[GW (G0W0 from r²SCAN)] cadmium metasilicate (R-3, #148): computed bandgap energy = 4.44 eV [experiment: CdSiO3 (P21/c): band gap = 5.1 eV (powder, 10 K, synchrotron UV-VUV luminescence excitation edge)]
[AM05] SrPdAs (P-6m2, #187): mean Fermi speed = 5.361 10⁵ m/s
[DFT (PBEsol)] TaRhCoPt (Pmmm), +0.5% uniaxial strain along [001]: longest Ta bond length in the first coordination shell = 2.722 Å, average transverse strain = -0.162 %
[DFT (r2SCAN)] CsCl-type cesium bromide: volume = 40.5 Å3/atom
[MACE-MPA-0 (machine-learned potential)] ZrPdAuIn (F-43m, #216): volume = 19.0 Å3/atom
[DFT (PBE)] Mg2CrTl5B2 (P4/mbm, #127): magnetic moment = 0.41 μB per atom
[hybrid DFT (HSE06)] VMn2GaO6 (R3, #146): maximum atom-resolved spin moment = 4.262 μB
[MACE-MPA-0 (machine-learned potential)] CdGa7 (Fm-3m, #225) (remark: without LO-TO splitting): highest Γ-point phonon frequency = 140 cm-1
[DFT (PBEsol)] Ta3WO6 (R3, #146): density of states within about 0.2 eV of the Fermi energy = 0.551 states/eV per atom
[DFT (r2SCAN)] LaSn2TaO6 (Fm-3m, #225): E_form = -2.22 eV atom⁻¹
[WC] Mg2Cu (P4/mmm, #123): density of states within about 0.2 eV of the Fermi energy = 0.386 states/eV per atom, mean Fermi speed = 9.243 10⁵ m/s, total energy with respect to the P-3m1 structure = -89.53 meV/atom
[optB88-vdW] C10H6O6 (C2/c), at 1.5 GPa (remark: doubtful): hole effective mass mh* harmonically averaged over directions = 2.465 m_e